Calculations on trigonal C4 Si1 Ta1 Ti2 (#156) (uniaxial strain ε = -2.4% along [0001]) with r2SCAN (remark: without LO-TO splitting) yield a highest Γ-point phonon frequency of 778 cm⁻¹.
Calculations on tetragonal Cd1 Cu2 Pb1 S4 (#121) with LDA (remark: without LO-TO splitting) yield a highest Γ-point phonon frequency of 312 cm⁻¹.
Calculations on ScZn2 (P-3m1) with PET-OMAD-S (machine-learned potential) (remark: without LO-TO splitting) yield a highest Γ-point phonon frequency of 253 cm⁻¹.
With PET-MAD-S 1.6+D3(BJ) (machine-learned potential), we obtain for cubic Al1 Fr1 O2 (#227) (remark: without LO-TO splitting) a highest Γ-point phonon frequency of 859 cm⁻¹.
Calculations on orthorhombic Ge1 O8 Si1 Sr4 (#22) with PET-OMat-S (machine-learned potential) (remark: without LO-TO splitting) yield a highest Γ-point phonon frequency of 845 cm⁻¹.
With PBEsol, we obtain for Rb2SCl4IBr (I4mm) (remark: without LO-TO splitting) a highest Γ-point phonon frequency of 332 cm⁻¹.
With PBEsol, we obtain for rhombohedral Cl6 Mo1 Na1 (#148) (remark: without LO-TO splitting) a highest Γ-point phonon frequency of 360 cm⁻¹.
Experiment gives LuVO4 (I41/a) at ambient pressure a highest zone-centre phonon of 830 cm⁻¹ (Raman). With SevenNet-l3i5 (machine-learned potential), we obtain for scheelite-type LuVO4 (I41/a) (at 10 GPa) (remark: without LO-TO splitting) a highest Γ-point phonon frequency of 823 cm⁻¹.
With r2SCAN, we obtain for orthorhombic Ag2 Hg1 Pb1 S2 Te2 (#42) (remark: without LO-TO splitting) a highest Γ-point phonon frequency of 241 cm⁻¹.
With r2SCAN, we obtain for tetragonal O3 Ru1 Sr1 (#140) (+1% (110) biaxial strain, out-of-plane dimension fixed) (remark: without LO-TO splitting) a highest Γ-point phonon frequency of 626 cm⁻¹.
Calculations on D022 VNi₃ ((001) plane strained biaxially by +1.5%) with r2SCAN (remark: without LO-TO splitting) yield a highest Γ-point phonon frequency of 266 cm⁻¹.
Calculations on hexagonal Ge1 Mn1 (#191) (keeping the MnSn lattice) with HSE06 (remark: without LO-TO splitting) yield a highest Γ-point phonon frequency of 242 cm⁻¹.
Calculations on CaZnGa2Al (I-4m2) with PBEsol (remark: without LO-TO splitting) yield a highest Γ-point phonon frequency of 277 cm⁻¹.
Calculations on orthorhombic I5 K3 Li2 (#44) with MACE-MPA-0 (machine-learned potential) (remark: without LO-TO splitting) yield a highest Γ-point phonon frequency of 314 cm⁻¹.
With MACE-MPA-0 (machine-learned potential), we obtain for hexagonal Mn2 N1 (#194) (+3.6% (0001) biaxial strain, out-of-plane dimension fixed) (remark: without LO-TO splitting) a highest Γ-point phonon frequency of 403 cm⁻¹.
Calculations on monoclinic C2 Li1 Se2 (#12) with HSE06 (remark: without LO-TO splitting) yield a highest Γ-point phonon frequency of 1475 cm⁻¹.
With PBEsol, we obtain for orthorhombic In1 Ta1 V1 (#74) (remark: without LO-TO splitting) a highest Γ-point phonon frequency of 379 cm⁻¹.
Calculations on tetragonal Mg1 Nb2 Ni3 (#123) ((001) plane strained biaxially by +1.6%) with HSE06 (remark: without LO-TO splitting) yield a highest Γ-point phonon frequency of 278 cm⁻¹.
Calculations on tetragonal Li1 Mo1 Na1 Se4 (#82) with PBEsol (remark: without LO-TO splitting) yield a highest Γ-point phonon frequency of 349 cm⁻¹.
With r2SCAN+rVV10, we obtain for trigonal Hf1 Se2 Te2 Ti1 (#156) (remark: without LO-TO splitting) a highest Γ-point phonon frequency of 283 cm⁻¹.
Calculations on ScTiZr6Cu4 (I4mm) (+1.2% biaxial strain in the (001) plane) with PBEsol (remark: without LO-TO splitting) yield a highest Γ-point phonon frequency of 248 cm⁻¹.
Calculations on Bi6WO12 (R-3) (+1.5% shear strain between [1-100] and [11-20]) with r2SCAN (remark: without LO-TO splitting) yield a highest Γ-point phonon frequency of 814 cm⁻¹.
Calculations on RhPt5 (Cmmm) (-1.5% biaxial strain in the (010) plane) with HSE06 (remark: without LO-TO splitting) yield a highest Γ-point phonon frequency of 209 cm⁻¹.
Calculations on tetragonal Cs1 Li1 Te2 Zn1 (#119) with PET-OMat-S (machine-learned potential) (remark: without LO-TO splitting) yield a highest Γ-point phonon frequency of 309 cm⁻¹.